DFT results

Calculations on Cd2ZnCl6 [No. 164] with r²SCAN+D3(BJ) (remark: doubtful) yield a hole eff. mass (directional harmonic avg.) of 1.658 m_e.
In experiments on Au2P3 (C2/m) at ambient pressure, the volume is 18.77 Å³/atom (diffraction). With DFT-PBE, we obtain for Au2P3 [No. 12] (at 1.5 gigapascals) a volume per atom of 19 A^3/atom.